- SrCuP (P63/mmc), Ge substituting for P, 1 in 8: r2SCAN cell length a 4.109 Å, length of lattice vector c 8.622 Å, mean dopant–neighbour distance over the 3 closest atoms 2.425 Å, volume change per atom 1.529 %
- galena (PbS) (Fm-3m), (001) surface plane, 15.0 Å thick layer: PBE CBM depth below vacuum 3.5 eV [measured: PbS (Fm-3m): electron affinity = 4.6 eV (300 K)]
- rhombohedral Li3Ga2 (0001) surface (R-3m), 18.4 Å thick layer: PBEsol work function Φ 4.3 eV
- rhombohedral GaAl3Sb4 (R3m), substitutional Si impurity at the Sb site (SiSb) (site 1 of 4), substituted fraction x = 1/16: r2SCAN cell length a 4.336 Å, length of lattice vector c 42.66 Å, mean dopant–neighbour distance over the 4 closest atoms 2.465 Å, volume change per atom -1.589 %
- hexagonal Ti4AlC2As (P-6m2), neutral antisite Al on the As sublattice (AlAs), pure-element reservoirs, 32-atom supercell: r2SCAN E_f 1.2 eV
- Ba2BiSbO4Cl2 (Amm2): WC bulk modulus B 47 GPa
- trigonal Fe2Mn (0001) surface (P-3m1), 11.9 Å thick layer: PBEsol (remark: not the ground state; doubtful) E_surf 2.7 J/m^2
- hexagonal Ca3Au3PSb2 (P-6): PBEsol formation energy from the elements -0.8 eV/atom
- monoclinic Y2O3 (P21/m): revTPSS (remark: doubtful: it includes the strain energy of another functional's geometry) formation energy from the elements -3.6 eV/atom [measured: Y2O3 (Ia-3): formation enthalpy = -1905.3 kJ/mol, or -3.9494 eV/atom (298 K)]
- rhombohedral In2SeS (R3m): BLYP+D3 formation energy from the elements -0.7 eV/atom
- orthorhombic GeSe, atomically thin sheet, 2L: PBE0@PBE calculated direct band gap 1.929 eV [measured: GeSe (Pnma): smallest direct gap = 1.52 eV (nanostructure, 4 layers, diffuse reflectance)]
- TaNbP2 (Pc): r2SCAN average volume per atom 16 Å^3/atom